DFT results

formula & space group & system & functional & remark & result & observed \\
\hline
L10 MnNi & - & under 12 GPa & GGA-PBE & doubtful: the run may have ended in a false, metastable or unconverged electronic or spin state & lattice constant a 2.473 Å; lattice constant c 3.556 Å; density 8.674 g/cm³; mean distance to the nearest neighbour 2.473 Å; shortest distance from Mn to its first shell of neighbours 2.473 Å; longest distance from Mn to its first shell of neighbours 2.494 Å & MnNi (P4/mmm) at ambient pressure: a = 2.61, c = 3.49 Å (diffraction) \\
Ti2MoPtSi4 & Pm & at 8 GPa & GGA-PBEsol & - & lattice constant a 4.679 Å; lattice constant b 3.611 Å; lattice constant c 6.684 Å; density 7.413 g/cm³; mean distance to the nearest neighbour 2.446 Å; shortest distance from Si to its first shell of neighbours 2.406 Å & - \\
Cs3FeF6 & Fm-3m & - & PBE+U & - & lattice constant a 9.620 Å & - \\
In4GaSb5 & Cm & - & GGA-PBE & - & lattice constant a 15.35 Å; lattice constant b 4.647 Å; lattice constant c 11.34 Å; density 5.374 g/cm³; mean distance to the nearest neighbour 2.803 Å; β of the conventional cell 119.6 ° & - \\
TaNb$_3$P$_4$ & Pm, #6 & uniaxially strained by +1% along [001] & GGA-PBE & - & lattice constant a 6.372 Å; lattice constant b 3.321 Å; lattice constant c 6.654 Å; density 7.012 g/cm³; mean distance to the nearest neighbour 2.454 Å; shortest distance from Ta to its first shell of neighbours 2.405 Å & - \\
MgCdSn2O4 & Pm & - & PBE+D3(BJ) & - & lattice constant a 5.048 Å; lattice constant b 3.517 Å; lattice constant c 7.618 Å; density 5.501 g/cm³; mean distance to the nearest neighbour 2.086 Å; β of the conventional cell 102.1 ° & - \\
W$_2$S$_3$Se & - & two-dimensional structure, uniaxial ε = +0.5% along the shortest lattice translation & GGA-PBEsol & - & lattice constant a 3.193 Å; lattice constant b 5.492 Å; mean distance to the nearest neighbour 2.418 Å; height between the outermost atoms 3.286 Å; shortest distance from W to its first shell of neighbours 2.391 Å; longest distance from W to its first shell of neighbours 2.525 Å & - \\
NaBiS$_2$ & R$\bar{3}$m, #166 & (0001) biaxial strain, ε = -1.6% & GGA-PBEsol & - & lattice constant a 3.949 Å; lattice constant c 20.45 Å; density 5.341 g/cm³; mean distance to the nearest neighbour 2.826 Å; shortest distance from S to its first shell of neighbours 2.805 Å; longest distance from S to its first shell of neighbours 2.889 Å & - \\
VNb$_2$GeSi$_5$ & I4mm, #107 & under 3 GPa & GGA-PBE & - & lattice constant a 3.238 Å; lattice constant c 24.43 Å; density 5.830 g/cm³; mean distance to the nearest neighbour 2.626 Å; shortest distance from Si to its first shell of neighbours 2.573 Å; longest distance from Si to its first shell of neighbours 2.817 Å & - \\
ScPb$_2$TaO$_6$ & Amm2, #38 & - & GGA-PBE & - & lattice constant a 8.177 Å; lattice constant b 5.840 Å; lattice constant c 5.937 Å; density 8.626 g/cm³; mean distance to the nearest neighbour 2.055 Å & - \\
Fe$_2$Pt$_3$Ni$_3$ & P$\bar{4}$m2, #115 & (001) biaxial strain, ε = -2% & GGA-PBEsol & - & lattice constant a 3.603 Å; lattice constant c 7.610 Å; density 14.67 g/cm³; mean distance to the nearest neighbour 2.548 Å; shortest distance from Pt to its first shell of neighbours 2.548 Å; longest distance from Pt to its first shell of neighbours 2.686 Å & - \\
Cs2AgSbCl6 double perovskite & Fm-3m & - & GGA-PBEsol & - & lattice constant a 10.57 Å; density 3.987 g/cm³; mean distance to the nearest neighbour 2.859 Å & a = 10.664 Å (213 K, diffraction) \\
MgZn$_3$O$_4$ & Cm, #8 & (100) biaxial strain, ε = -3% & GGA-PBE & - & lattice constant a 22.30 Å; lattice constant b 3.193 Å; lattice constant c 5.506 Å; density 4.971 g/cm³; mean distance to the nearest neighbour 1.970 Å; shortest distance from O to its first shell of neighbours 1.953 Å & - \\
LiAg$_3$ & P6$_3$/mmc, #194 & (0001) biaxial strain, ε = +2% & GGA-PBEsol & - & lattice constant a 5.745 Å; lattice constant c 4.584 Å; density 8.378 g/cm³; mean distance to the nearest neighbour 2.820 Å; shortest distance from Li to its first shell of neighbours 2.820 Å; longest distance from Li to its first shell of neighbours 2.873 Å & - \\
AlB$_2$P$_3$ & Cmcm, #63 & - & rev-vdW-DF2 & - & lattice constant a 3.384 Å; lattice constant b 18.32 Å; lattice constant c 6.929 Å; density 2.188 g/cm³; mean distance to the nearest neighbour 1.919 Å; shortest distance from B to its first shell of neighbours 1.850 Å & - \\
In2AlGaO6 & R3 & +1% biaxial strain in the (0001) plane & GGA-PBEsol & - & lattice constant a 5.261 Å; lattice constant c 13.48 Å; density 6.510 g/cm³; mean distance to the nearest neighbour 1.968 Å; shortest distance from Ga to its first shell of neighbours 1.956 Å; longest distance from Ga to its first shell of neighbours 2.105 Å & - \\
Na3As-type Na$_3$Sb & - & - & r²SCAN & - & lattice constant a 5.327 Å; lattice constant c 9.486 Å; density 2.717 g/cm³; mean distance to the nearest neighbour 3.116 Å & a = 5.366 Å, density 2.69 g/cm³ (X-ray density) \\
YScInN$_3$ & I4mm, #107 & - & GGA-PBEsol & - & lattice constant a 3.308 Å; lattice constant c 14.01 Å; density 6.296 g/cm³; mean distance to the nearest neighbour 2.257 Å & - \\
Cu$_3$In$_5$ & Pm, #6 & (001) biaxial strain, ε = -0.5% & GGA-PBEsol & - & lattice constant a 5.865 Å; lattice constant b 3.313 Å; lattice constant c 8.198 Å; density 8.082 g/cm³; mean distance to the nearest neighbour 2.622 Å; shortest distance from Cu to its first shell of neighbours 2.513 Å & - \\
SiGe3 & P-6m2 & +2% uniaxial strain along [1-100] & GGA-PBEsol & - & lattice constant a 4.021 Å; lattice constant c 12.98 Å; density 4.553 g/cm³; mean distance to the nearest neighbour 2.424 Å; shortest distance from Ge to its first shell of neighbours 2.429 Å; longest distance from Ge to its first shell of neighbours 2.474 Å & - \\
IrPt$_3$Si$_4$ & Pm, #6 & uniaxially strained by -3% along [001] & GGA-PBEsol & - & lattice constant a 5.491 Å; lattice constant b 3.651 Å; lattice constant c 5.771 Å; density 12.77 g/cm³; mean distance to the nearest neighbour 2.402 Å; shortest distance from Ir to its first shell of neighbours 2.388 Å & - \\
η-Fe$_5$Si$_3$ & - & (0001) biaxial strain, ε = +2% & GGA-PBE & - & lattice constant a 6.837 Å; lattice constant c 4.637 Å; density 6.430 g/cm³; mean distance to the nearest neighbour 2.345 Å; shortest distance from Fe to its first shell of neighbours 2.319 Å; longest distance from Fe to its first shell of neighbours 2.894 Å & unstrained Fe5Si3 (D8_8, P63/mcm): a = 6.759, c = 4.72 Å; unstrained Fe5Si3 (hexagonal, P63/mcm): density 6.55 g/cm³ \\
Al$_3$PAs$_2$ & P3m1, #156 & - & GGA-PBEsol & - & lattice constant a 3.967 Å; lattice constant c 9.718 Å; density 3.283 g/cm³; mean distance to the nearest neighbour 2.412 Å; shortest distance from P to its first shell of neighbours 2.372 Å; longest distance from P to its first shell of neighbours 2.406 Å & - \\
Sn$_2$WCrS$_8$ & - & two-dimensional structure & GGA-PBEsol & - & lattice constant a 3.144 Å; lattice constant b 9.269 Å; mean distance to the nearest neighbour 2.278 Å; height between the outermost atoms 8.962 Å; shortest distance from Sn to its first shell of neighbours 2.502 Å; longest distance from Sn to its first shell of neighbours 2.525 Å & - \\
HfZrTi$_2$Si$_4$ & Pm, #6 & (001) biaxial strain, ε = +1% & GGA-PBE & - & lattice constant a 5.215 Å; lattice constant b 3.755 Å; lattice constant c 6.726 Å; density 6.024 g/cm³; mean distance to the nearest neighbour 2.561 Å; shortest distance from Hf to its first shell of neighbours 2.691 Å & - \\
La$_3$Sc$_3$Tl$_2$C$_2$ & P$\bar{4}$m2, #115 & (001) biaxial strain, ε = +3% & GGA-PBEsol & - & lattice constant a 4.947 Å; lattice constant c 9.664 Å; density 6.911 g/cm³; mean distance to the nearest neighbour 2.584 Å; shortest distance from Tl to its first shell of neighbours 3.287 Å; longest distance from Tl to its first shell of neighbours 3.638 Å & - \\
MoReS$_4$ & Pm, #6 & uniaxially strained by -0.5% along [100] & r2SCAN+D3(BJ) & - & lattice constant a 5.496 Å; lattice constant b 3.154 Å; lattice constant c 6.388 Å; density 6.425 g/cm³; mean distance to the nearest neighbour 2.380 Å; shortest distance from S to its first shell of neighbours 2.360 Å & - \\
GaS & - & two-dimensional structure & GGA-PBE & - & lattice constant a 3.624 Å; mean distance to the nearest neighbour 2.358 Å; height between the outermost atoms 4.645 Å; shortest distance from S to its first shell of neighbours 2.358 Å; longest distance from S to its first shell of neighbours 2.358 Å & - \\
WSiC2 & P3m1 & at 4 GPa & GGA-PBEsol & - & lattice constant a 3.079 Å; lattice constant c 21.95 Å; density 8.698 g/cm³; mean distance to the nearest neighbour 1.930 Å; shortest distance from Si to its first shell of neighbours 1.876 Å; longest distance from Si to its first shell of neighbours 1.899 Å & - \\
Si$_2$GeO$_6$ & C222, #21 & - & GGA-PBEsol & doubtful & lattice constant a 5.132 Å; mean distance to the nearest neighbour 1.627 Å & - \\
CuInGeSe4 & I-4 & -2% biaxial strain in the (001) plane & r²SCAN & - & lattice constant a 5.688 Å; lattice constant c 10.95 Å; density 5.314 g/cm³; mean distance to the nearest neighbour 2.422 Å; shortest distance from Se to its first shell of neighbours 2.388 Å; longest distance from Se to its first shell of neighbours 2.605 Å & - \\
GeSi$_7$ & R3m, #160 & (0001) biaxial strain, ε = +2% & LDA & - & lattice constant a 3.922 Å; lattice constant c 37.31 Å; density 2.697 g/cm³; mean distance to the nearest neighbour 2.355 Å; shortest distance from Ge to its first shell of neighbours 2.390 Å; longest distance from Ge to its first shell of neighbours 2.397 Å & - \\